Simulation summary

PdSeS (space group P21/c), (010) surface, 11.5-Å-thick slab; HSE06 hybrid DFT; theoretical smallest direct gap: 0.837 eV [experiment: bulk PdSeS (alloy, Pbca): band gap 0.65 eV]